Computed values

formula & space group & case & experimental value & theory & remark & result \\
\hline
Mo$_{6}$Nb$_{3}$W & Amm2, no. 38 & - & - & PBEsol & doubtful: it relaxed to a cell whose proportions differ from the given one's by over 8% & volume 15.9 Å³/atom \\
CaGe & Cmcm, no. 63 & - & - & PET-OMAD-S (machine-learned potential) & - & bulk modulus 48 GPa \\
Ni$_{3}$PtTi & Cm, no. 8 & - & - & r2SCAN & - & mean distance from Ni to its 12 nearest neighbours 2.588 Å; mean distance from Pt to its 12 nearest neighbours 2.607 Å \\
Cs2YbCl4 & I4/mmm & - & - & r2SCAN & - & lowest optical phonon at the zone centre (negative if imaginary) 38.51 cm⁻¹ \\
NbO$_{3}$Sr & I4/mcm, no. 140 & - & - & HISS & - & calculated band gap 0.00 eV \\
CaAgZnSi2 & I-4m2 & +1.5% biaxial strain in the (001) plane & - & HSE06 & without LO-TO splitting & top optical phonon 460 cm-1 \\
ordered Zn$_{0.8}$Hg$_{0.2}$S & R3m, no. 160 & - & - & PBEsol & - & lowest optical phonon at the zone centre (negative if imaginary) 27.02 cm⁻¹ \\
Cd4LaY & F-43m & on the lattice of Mg4LaY & - & r2SCAN & - & phonon-limited resistivity at 300 K 68.8 μΩ cm \\
O$_{4}$PtSn & Fdd2, no. 43 & - & - & r2SCAN & - & energy of formation -1.25 eV/atom \\
AsBSi$_{2}$ & I$\bar{4}$2d, no. 122 & on the lattice of BSi2P & - & PBEsol & - & calculated band gap 0.00 eV \\
AlB$_{4}$N$_{5}$ & I$\bar{4}$m2, no. 119 & - & - & PBEsol & - & energy of formation -1.18 eV/atom \\
Ba$_{4}$GeP & P4/mmm, no. 123 & +1.8% shear strain between [110] and [001] & - & r2SCAN & without LO-TO splitting & top optical phonon 187 cm-1 \\
Ag$_{2}$Te & P2$_{1}$2$_{1}$2$_{1}$, no. 19 & - & Ag2Te (monoclinic beta-Ag2Te, P21/c): bulk modulus 66.48 GPa (powder, 300 K, high-pressure XRD) & r2SCAN & - & bulk modulus 56 GPa \\
cubic perovskite BaCrO$_{3}$ & Pm$\bar{3}$m, no. 221 & - & - & PBEsol & not the ground state & energy of formation -2.40 eV/atom \\
Ba2MgS2Br2 & I4/mmm & - & - & r²SCAN+D3(BJ) & - & calculated smallest direct gap 3.319 eV \\
ordered In$_{0.2}$Al$_{0.8}$P$_{0.2}$As$_{0.8}$ & R3m, no. 160 & +3% biaxial strain in the (0001) plane & - & PBEsol & without LO-TO splitting & top optical phonon 419 cm-1 \\
CaGeIn$_{2}$Si & C2/m, no. 12 & - & - & HSE06 & - & volume 24.8 Å³/atom \\
SeSiZr$_{3}$ & Cmcm, no. 63 & - & - & HSE06 & - & lowest optical phonon at the zone centre (negative if imaginary) 81.44 cm⁻¹ \\
Cr$_{3}$N & P6$_{3}$22, no. 182 & -3% biaxial strain in the (0001) plane & - & HSE06 & without LO-TO splitting & top optical phonon 730 cm-1 \\
AsCaCdSbSr & Cmc2$_{1}$, no. 36 & - & - & HSE06 & without LO-TO splitting & top optical phonon 216 cm-1 \\
Ag$_{2}$I$_{4}$S & I4/m, no. 87 & - & - & PBEsol & - & elastic Debye temperature 124.4 K \\
P$_{5}$Ta$_{3}$ & Cmcm, no. 63 & +3% biaxial strain in the (010) plane & - & HISS+SOC & - & calculated band gap 0.00 eV \\
BiCl$_{6}$Rh & C2, no. 5 & - & - & r²SCAN+D3(BJ) & - & energy of formation -1.03 eV/atom \\
ordered Al$_{0.75}$Ga$_{0.25}$Sb$_{0.75}$P$_{0.25}$ & R3m, no. 160 & - & - & TASK & - & hole mass (harmonic mean over directions) 0.222 m_e \\
MgZnGe2As4 & I-4 & - & - & r2SCAN & - & lowest optical phonon at the zone centre (negative if imaginary) 72.82 cm⁻¹ \\
AsMoP$_{2}$Ta$_{2}$ & Amm2, no. 38 & - & - & PET-MAD-S 1.6 (machine-learned potential) & - & lowest optical phonon at the zone centre (negative if imaginary) 134.6 cm⁻¹ \\
MgO$_{3}$Si & Ibam, no. 72 & +3.38% shear strain between [001] and [010] & - & r2SCAN & - & mean distance to the nearest neighbour 1.682 Å; shortest distance from Si to its first shell of neighbours 1.614 Å; longest distance from Si to its first shell of neighbours 1.636 Å \\
TiMnTe4 & P-3m1 & - & - & r²SCAN+rVV10 & - & density of states within about 0.2 eV of the Fermi level 0.489 states/eV per atom; spin polarisation near the Fermi level 53.44 %; largest spin moment on one atom 3.621 μB \\
B$_{3}$InN$_{4}$ & P$\bar{4}$3m, no. 215 & - & - & RS-DDH & - & calculated smallest direct gap 4.825 eV \\
ordered Cs$_{0.5}$Rb$_{0.5}$K$_{2}$TeH & I4/mmm, no. 139 & - & - & LDA & - & energy of formation -0.75 eV/atom \\
TaPtCu & P-6m2 & - & - & LDA & - & volume 14.2 Å³/atom \\
ordered Hf$_{0.5}$Ti$_{0.5}$Sn$_{2}$ & I422, no. 97 & - & - & PBEsol & doubtful: the cell and its end members may not have kept one structure & energy of mixing from HfSn2 and TiSn2 in the I4/mcm structure 8.674 meV/atom \\